Calculations on MnCo3 (P63/mmc, no. 194) with r²SCAN yield a DOS within ~0.2 eV of EF of 0.866 states/eV per atom, a degree of spin polarisation around EF of -66.28 % and a maximum local spin moment of 3.475 Bohr magnetons. In the lab, Co0.75Mn0.25 (alloy, Fm-3m) shows an ordered moment of 0.6 μB (for Co, average moment).
With SevenNet-0 (machine-learned potential), we obtain for Cs2KInF4 (Cm, no. 8) a formation energy per atom of -2.42 eV per atom.
Calculations on As7PS12 (Pm, no. 6) with rev-vdW-DF2 yield an electron effective mass m* of 0.35 m₀.
Calculations on PbH4 (C2/c, no. 15) with rev-vdW-DF2 yield an average distance from the Pb site to its 4 nearest neighbors of 1.776 Å.